Simulation summary

## WMoN2 (Cm)
PBE results
cell length a: 12.50 Å
b lattice parameter: 2.854 Å
unit cell dimension c: 7.580 Å
ρ: 12.61 g/cc
mean NN distance: 2.175 Å
conventional unit cell angle β: 116.0 °

## alpha-cesium lead tribromide
r2SCAN results
cell length a: 5.944 Å
ρ: 4.585 g/cc
mean NN distance: 3.218 Å
Br–neighbour distance averaged over the 2 closest atoms: 2.972 Å
experiment: a = 5.87 Å (diffraction); CsPbBr3 (orthorhombic, Pnma): density 4.87 g/cm³ (300 K)

## TiHfN₂ (#123), As_{N} (next to 4 Hf and 2 Ti), dopant: As, 12.5%
PBEsol results
cell length a: 3.220 Å
unit cell dimension c: 4.434 Å
avg. dopant–NN distance (6 neighbors): 2.421 Å
ΔV_atom/V_atom: 9.772 %

## MoFePt2Sn2 (R3m)
PBE results
cell length a: 4.364 Å
unit cell dimension c: 21.72 Å